Calculations on Cs2TiBr4I2 in Immm with PET-OMat-S (machine-learned potential) yield a lowest optical-branch frequency at the BZ center (negative for an imaginary mode) of 15.85 cm-1.
Calculations on Na2YAsO4 in P2/m with DFT-PBEsol yield a harmonic mean of the directional hole effective masses of 0.994 m0, a G_Hill of 56.31 GPa, a VRH Young's modulus of 140.8 GPa, a ν_VRH of 0.251 and a longitudinal sound speed in the polycrystalline material of 6.191 km/s.
Calculations on Ag3SO4F in P-43m with DFT-PBEsol yield a B0 of 76 GPa.
Calculations on Sc5Co4Pb in P4/mmm with hybrid DFT (HSE06) (remark: doubtful: it relaxed to a cell whose proportions differ from the given one's by over 8%) yield a DOS within ~0.2 eV of EF of 0.284 states/eV per atom, a spin polarisation near the Fermi level of 6.99 % and a largest single-site spin moment (m_max) of 1.702 Bohr magnetons.
With DFT-PBEsol, we obtain for W3MoO12 in I4mm (remark: doubtful) an average electron effective mass of 0.23 m0.
With GLLB-SC, we obtain for Ba3SrZn3F14 in P31m a calculated lowest direct band-gap energy E_dir of 8.807 eV.
With PET-OMat-S (machine-learned potential), we obtain for Pd7PbP2 in I4/mmm (-2.4% (001) biaxial strain) a strain energy of 13.44 meV atom⁻¹ and a mean in-plane normal stress in the tension-positive convention of -5.662 GPa.
With SevenNet-l3i5 (machine-learned potential), we obtain for FeCo7 in P-6m2 (remark: without LO-TO splitting) a highest Γ-point phonon frequency of 277 cm-1.
Calculations on CaCu2Sn2 in C2/m with hybrid DFT (HSE06) yield a calculated energy gap of 0.00 eV.
With AM05, we obtain for TaCu2 in Immm (remark: doubtful: it includes the strain energy of another functional's geometry) a heat of formation of 0.14 eV atom⁻¹.
Calculations on Hf2BiN in R3m with DFT-PBEsol yield a heat of formation of -0.95 eV atom⁻¹.
Experimentally, Bi2Te2Se (R-3m) has a band gap of 0.3 eV (n-type). Calculations on tetradymite-type Bi2Te2Se in R-3m (-0.75% uniaxial strain along [1-100]) with optB88-vdW yield a calculated energy gap of 0.26 eV.
Calculations on Zr2VS4Te2 in Cm ([010]–[001] shear strain: +3%) with r²SCAN+D3(BJ) yield a magnetization M of 0.15 μB/atom.
Measurements on Sn (I4/mmm) find a volume of 29.51 Å³/atom (diffraction). With DFT (LDA), we obtain for bct elemental tin in I4/mmm a cell volume per atom of 25.7 Å3/atom.
Calculations on Mg2CdGeS4 in Cm (+3% (001) biaxial strain) with rev-vdW-DF2 yield a cell volume per atom of 19.9 Å3/atom.
With TM, we obtain for CuBC4N4 in P-43m (-1% biaxial strain in the (110) plane) a strain energy of 0.454 meV atom⁻¹ and a mean in-plane normal stress in the tension-positive convention of -0.324 GPa.